Calculated properties

[revPBE] NiAuSi4 (space group P4/mmm), pressure: 6 GPa: atomic volume = 15.4 Å³ per atom
[GW (G0W0@PBE)] TiSiO4 (space group Cmmm), +2% uniaxial strain along [001]: calculated smallest valence-to-conduction band gap at the same k-point = 2.680 eV
[DFT (PBE)] B2 NiMn (space group Pm-3m): atomic volume = 12.5 Å³ per atom; vs experiment: volume = 13.23 Å³/atom (diffraction)
[PBE+D3(BJ)] δ2-MoN (remark: doubtful: the k-mesh, or the interpolation on it, may be too coarse): density of electronic states g(E) within roughly 0.2 eV on either side of the Fermi level = 0.474 states/eV per atom
[r²SCAN+D3(BJ)] wurtzite MgO: formation energy = -2.89 eV per atom; vs experiment: MgO (Fm-3m): formation enthalpy = -601.6 kJ/mol (298 K, microcrystal)
[PET-OMat-S (machine-learned potential)] Ga5AlP3Sb3 (space group R3): atomic volume = 25.4 Å³ per atom
[PET-OMAD-S (machine-learned potential)] ordered Mg0.25Zn0.75O (space group I-42m), biaxially strained by +0.75% in the (001) plane: atomic volume = 11.9 Å³ per atom
[CHGNet 0.3.0+D3(BJ) (machine-learned potential)] cubic CsPbF3, ε_[001] = -0.5%, uniaxial: E(ε) − E(0) = 0.193 meV per atom, uniaxial stress σ (positive in tension) = -0.498 GPa
[DFT (PBEsol)] AgPd2FeO4 (space group C2/m): lattice parameter along the a axis = 11.99 Å, lattice constant b = 2.808 Å, lattice constant c = 5.973 Å, crystal density = 7.402 g/cc, avg. NN distance r_NN = 1.938 Å, conventional-cell β = 100.6 deg
[PBE+D3(BJ)] TiSSe (space group P3m1): wavenumber of the lowest-lying optical phonon at the Brillouin zone centre (negative if imaginary) = 133.4 cm-1
[r2SCAN meta-GGA] NbTi2W3N6 (space group P3m1) (remark: doubtful): ⟨d⟩ from the Nb site to its 6 NNs = 2.235 Å
[PET-OMat-S+D3(BJ) (machine-learned potential)] chalcopyrite CdSiAs2 (space group I-42d), +4.5% biaxial strain in the (001) plane: atomic volume = 24.3 Å³ per atom